First-principles data

DFT (r2SCAN) gives the (110) zircon-type TmVO₄ surface (7.5 Å film) (remark: doubtful: the cell isn't fully relaxed) a calculated E_gap of 0.97 eV. Measurements on bulk TmVO4 (I41/amd) find a band gap of 3.7 eV (optical measurement).
DFT (r2SCAN) gives a Zn(In) center in a sheet of InCl₃ (1 in 8) a total spin magnetic moment of the cell of 1 Bohr magnetons and a maximum site-projected spin moment of 0.106 Bohr magnetons.
DFT (r2SCAN) gives the (11-20) rhombohedral Pt₂NiCu₅ surface [No. 160] (5.3 Å film) an E_surf of 1.92 J m-2.
DFT (r2SCAN) gives Ba2Mg2ScBi4 [C2/m] a lattice parameter along the a axis of 16.82 Å, a lattice parameter b of 4.796 Å, a c of 7.811 Å, a calculated density of 6.716 g/cm³, a nearest-neighbor distance averaged over all atoms of 3.042 Å and a lattice angle β of the conventional cell of 109.1 degrees.
PET-OMAD-S (machine-learned potential) gives monoclinic CdMgZnS₃ [No. 6] a Voigt–Reuss–Hill shear modulus of 20.08 GPa, an E_Hill of 54.42 GPa, a highest zone-center phonon frequency of the computed cell of 358.0 cm-1, an alloy formation enthalpy from the R3m parent compounds CdZn₂S₃ and CdMg₂S₃ of 3.773 meV atom⁻¹, a ν_VRH of 0.355 and a longitudinal wave velocity of the polycrystalline aggregate of 4.891 km s⁻¹.
hybrid DFT (HSE06) predicts that a Cdᵢ⁰ center in monoclinic Cd₄HfSnO₈ [No. 10] (28-atom cell) has a calculated largest spacing between adjacent energy levels near the Fermi level of 1.761 eV and a calculated highest occupied to lowest unoccupied eigenvalue gap of 0.000 eV.
MACE-MPA-0 (machine-learned potential) predicts that a V(O)⁰ center (site 3 of 3) in monoclinic SrZnB₂O₅ [No. 5] (27-atom cell, from the pure elements) has a ΔE_f of 5.55 eV.
HISS predicts that an I(Se) center in a sheet of VSe₂ (4.17% I) (remark: doubtful) has a CBM depth below vacuum of 5.47 eV.
optB86b-vdW gives rhombohedral Ti₄MoC₄N [No. 166] a density of states within about 0.4 eV of the Fermi energy of 0.346 states/eV per atom.
evGW0@r2SCAN gives tetragonal MgCdSi₂P₄ [No. 82] a calculated largest spacing between adjacent energy levels near the Fermi level of 2.003 eV and a calculated highest occupied to lowest unoccupied eigenvalue gap of 2.003 eV.
hybrid DFT (HSE06) predicts that the (110) tetragonal NiAu₂Zn surface [No. 99] (4.0 Å film) has an electron work function of 4.82 eV.
vdW-DF2 gives the (11-20) trigonal In₄P₂AsSb surface [No. 156] (6.4 Å film) (remark: doubtful: it includes the strain energy of another functional's geometry) an E_surf of 0.40 J m-2.
DFT (PBEsol) gives LaBiO2Se [P21/m] a lowest optical phonon frequency at Γ (imaginary shown as negative) of 65.54 cm-1.
DFT (PBEsol) gives tetragonal LaHfRh₂ [No. 123] a Debye temperature Θ_D from the average sound velocity of 213.2 K.
r2SCAN+rVV10 gives the (001) tetragonal NbRh₈ surface [No. 139] (7.6 Å film) an electron work function of 4.91 eV.
r2SCAN+SOC predicts that the (11-20) hexagonal Hf₄AuZnN₂ surface [No. 187] (8.0 Å film) has an electron work function of 3.37 eV.
DFT (r2SCAN) gives the (001) tetragonal TaTi₂O₆ surface [No. 136] (13.4 Å film) an E_surf of 1.32 J m-2.
PBEsol+SOC predicts that a film with its surfaces parallel to the (110) planes of CrIr₄ (about 8 Å thick ({210} on the underlying cubic axes), with Co for the outermost Ir) has a density of states within about 0.2 eV of the Fermi energy of 1.392 states/eV per atom, a maximum site-projected spin moment of 1.568 Bohr magnetons and a largest single-atom μ_orb (magnitude) of 0.112 Bohr magnetons.
hybrid DFT (HSE06) gives the (010) face of scrutinyite (PbO₂) (14.8 Å film) (remark: doubtful: it includes the strain energy of another functional's geometry) an E_surf of 0.94 J m-2.
rVV10 gives a P(Se) center (site 6 of 6) in trigonal TaW₃Se₆Te₂ [No. 156] (1 in 18) a density of states within about 0.4 eV of the Fermi energy of 0.357 states/eV per atom.
DFT (PBEsol) gives the (110) cubic AuAgSb surface [No. 216] (13.6 Å film) a density of states within about 0.2 eV of the Fermi energy of 0.379 states/eV per atom.
DFT (PBEsol) predicts that orthorhombic Zr₃Ti₅Au₂Ag₂ [No. 44] has a formation enthalpy of -0.22 eV/atom.
DFT (PBEsol) predicts that a neutral B interstitial in Mn2Rh6B [Fm-3m] (36-atom cell) (remark: doubtful) has a total spin magnetic moment of the cell of 28.43 Bohr magnetons.
DFT (r2SCAN) predicts that orthorhombic Sr₃LaRuZnO₈ [No. 38] has a magnetization M of 0.21 μ_B/atom.
r2SCAN+rVV10 predicts that the (0001) rhombohedral MgNi₂Cu₃ surface [No. 166] (12.5 Å film) (remark: doubtful) has a density of states within about 0.2 eV of the Fermi energy of 0.712 states/eV per atom.
DFT (LDA) predicts that orthorhombic Ga₄Al₂P₄SbAs [No. 65] (remark: doubtful: it includes the strain energy of another functional's geometry) has an alloy formation enthalpy from the I4/mmm parent compounds Ga₂AlP₂As and Ga₂AlP₂Sb of 7.088 meV atom⁻¹.
PET-OMat-S (machine-learned potential) gives tetragonal LiAgHgBr₄ [No. 82] a Voigt–Reuss–Hill shear modulus of 4.26 GPa, an E_Hill of 11.12 GPa, an elastic constant C11 of 13.32 GPa, an elastic constant C12 of 8.53 GPa, an elastic constant C13 of 7.86 GPa and an elastic constant C33 of 11.29 GPa.
hybrid DFT (HSE06) predicts that the (10-11) rhombohedral Ti₆Ni₇ surface [No. 166] (12.1 Å film) has an electron work function of 3.91 eV.
DFT (r2SCAN) gives a Mn(Zn) center in cubic Cu₆ZnO₈ [No. 225] (1 in 4) (remark: doubtful: the cells may be in different spin or electronic states, so their differences needn't come from the stated change) a lattice parameter along the a axis of 9.013 Å and a change in average atomic volume of 0.370 %.
DFT (r2SCAN) gives a V(Mn)⁰ center in cubic TaMnRuGa [No. 216] (32-atom cell, from the pure elements) (remark: doubtful) a ΔE_f of -0.13 eV.
hybrid DFT (HSE06) gives the (11-20) rhombohedral BaSrCuGe surface [No. 160] (10.8 Å film) (remark: doubtful: it includes the strain energy of another functional's geometry) an E_surf of 0.55 J m-2.
hybrid DFT (HSE06) gives the (110) orthorhombic GaAlAsSb surface [No. 26] (14.4 Å film) a calculated E_gap of 1.47 eV.